DFT results

Calculations on Co3Ru (No. 65) with WC yield a net moment of 1.13 μB/atom.
Calculations on simple cubic Sb (under 4 GPa) with r2SCAN meta-GGA yield a volume of 27.7 Å³/atom. In experiments on Sb (Pm-3m) at ambient pressure, the volume is 31.55 Å³/atom (diffraction).
With DFT (PBE), we obtain for Ca4ScNbSe8 (C2/m) a volume of 27.4 Å³/atom.
With r2SCAN meta-GGA, we obtain for Zr4HfO10 (No. 166) (under 15 GPa) a volume of 10.4 Å³/atom.
With DFT (PBE), we obtain for monoclinic WZnO4 a volume of 11.4 Å³/atom. Experiment gives WZnO4 (P2/c) a volume of 11.07 Å³/atom (293 K, diffraction).
With DFT-LDA, we obtain for SnCdSTe (No. 123) (fixed PbSnSTe cell) a density of states within about 0.2 eV of the Fermi level of 0.220 states/eV per atom and a mean Fermi velocity of 7.064 10⁵ m/s.
Calculations on Al3P2As (No. 119) with DFT (PBEsol) yield a bulk modulus of 82 GPa.
With DFT (PBEsol), we obtain for VTaSe5 (No. 107) (under 4 GPa) a volume of 32.7 Å³/atom.